Calculated properties

Q: What does hybrid DFT (HSE06) give for Sc2Ge2Te5 in P-3m1?
A: The theoretical smallest direct gap is 1.059 eV.

Q: What does GW (G0W0@PBE) give for tetragonal LaNbO4 (lanthanum niobate) in No. 115 (pressurized to 12 GPa)?
A: The theoretical smallest direct gap is 2.768 eV.
In the lab, LaNbO4 (C2/c) shows an optical gap of 4.35 eV (from a fit that allows for excitons, at an unstated temperature, by diffuse reflectance, on a powder).

Task: estimate the MACE-MPA-0 (machine-learned potential) result for rhombohedral Hf2CSi in No. 166 (pressurized to 2 GPa).
Answer: volume 15.4 Å³ per atom

Q: What does PET-OMat-S (machine-learned potential) give for orthorhombic Si7Ge3Sn4 in No. 44 (uniaxially strained by +0.5% along [010])?
A: The energy relative to the unstrained cell is 0.194 meV/atom and the uniaxial stress, positive in tension is 0.492 GPa.

Task: estimate the DFT (PBEsol) result for tetragonal Ba2TiSnO6 in No. 123 (uniaxially strained by +4.5% along [110]).
Answer: hole mass (harmonic mean over directions) 1.119 m_e, energy relative to the unstrained cell 19.84 meV/atom and uniaxial stress, positive in tension 10.69 GPa

Task: estimate the DFT (PBEsol) result for rocksalt lead(II) telluride in No. 225.
Answer: lattice constant a 6.429 Å, density 8.367 g/cm³ and mean distance to the nearest neighbour 3.215 Å
In experiments on it, a = 6.44 Å (NaCl type (B1)) and the density is 8.2459 g/cm³ (altaite, 298 K, X-ray).

Q: What does DFT (PBEsol) give for orthorhombic BaSrZr2O6 in No. 38 ((001)-plane biaxial strain: +4.5%)?
A: The longest distance from Zr to its first shell of neighbours is 2.210 Å and the strain normal to the (001) plane is -3.221 %.

Task: estimate the DFT (PBE) result for trigonal Ga8N5P3 in No. 156 ((0001)-plane biaxial strain: -1.5%).
Answer: energy relative to the unstrained cell 5.201 meV/atom and mean in-plane stress, positive in tension -3.752 GPa